- CaCu4Pt (#187): revPBE volume 16.4 Å3/atom
- HfN2Nb (#187): PBE volume 11.2 Å3/atom
- breithauptite (NiSb) (#194): PBE volume 17.6 Å3/atom; vs observed: volume = 17.28 Å³/atom (diffraction)
- As4Ga10N5P (#6): PBE volume 17.1 Å3/atom
- MgO2Zn (#166): PBE volume 9.9 Å3/atom
- cubic BaO3Ti: PET-MAD-S 1.6+D3(BJ) (machine-learned potential) volume 12.6 Å3/atom; vs observed: volume = 12.89 Å³/atom (diffraction)
- CrGeMoSi (#4): PBE volume 14.1 Å3/atom
- LiInO2 (I41/amd): PBE volume 11.3 Å3/atom